At the r2SCAN level, Pb2Cd3SnTe6 (P3m1) shows an average volume per atom of 30.9 Å^3/atom.
According to r2SCAN, PdNi3Si2 (P-6m2) has an average volume per atom of 11.7 Å^3/atom.
According to r2SCAN, NbAu2 (P6/mmm) has an average volume per atom of 17.2 Å^3/atom. As measured, it has a volume of 16.89 Å³/atom (diffraction).
According to r2SCAN, Ta3NbN4 (Imm2) (+1% biaxial strain in the (010) plane) has an average volume per atom of 11.0 Å^3/atom.